At the PET-OMat-S (machine-learned potential) level, LaLu4AgS8 [R3m] shows a mean atomic volume of 25.6 A^3/atom.
At the rev-vdW-DF2 level, Ga1 P1 S1 Si1 [P3m1, #156] shows a mean atomic volume of 21.2 A^3/atom.
At the r2SCAN level, Ga1 In4 P4 Sb1 [Imm2, #44] (at 6 GPa) shows a mean atomic volume of 24.3 A^3/atom.
At the r2SCAN level, In5Ga2AsSb6 [R3m] shows a mean atomic volume of 32.4 A^3/atom.
In experiments on VC (Fm-3m), the volume is 9.14 Å³/atom (diffraction). According to PET-MAD-S 1.6 (machine-learned potential), rock-salt VC has a mean atomic volume of 8.9 A^3/atom.
At the PET-OMAD-S (machine-learned potential) level, Al1 In1 Mg1 Se4 [I-4, #82] shows a mean atomic volume of 26.7 A^3/atom.
At the PBEsol level, Al1 Ga1 N3 Sc1 [Imm2, #44] (under uniaxial strain of +1.5% in the [010] direction) shows a mean atomic volume of 9.8 A^3/atom.
At the HSE06 level, Cd1 Mg4 Rh1 [P4/mmm, #123] shows a mean atomic volume of 19.0 A^3/atom.
At the PET-OMAD-S (machine-learned potential) level, Cl8 In1 K2 Tl1 [I-4, #82] (at 3 GPa) shows a mean atomic volume of 25.8 A^3/atom.
In experiments on PbO (P4/nmm) at ambient pressure, the volume is 19.83 Å³/atom (295 K, diffraction). At the LDA level, PbO [Pnma] (at 1 GPa) shows a mean atomic volume of 17.3 A^3/atom.
At the HSE06 level, Ag1 Au2 Zn1 [P4/mmm, #123] (at 3 GPa) shows a mean atomic volume of 16.3 A^3/atom.
Experiment gives O5 V2 (Pmmn) at ambient pressure a volume of 12.91 Å³/atom (diffraction). According to HISS, O5 V2 [P-1, #2] (at 12 GPa) has a mean atomic volume of 11.0 A^3/atom.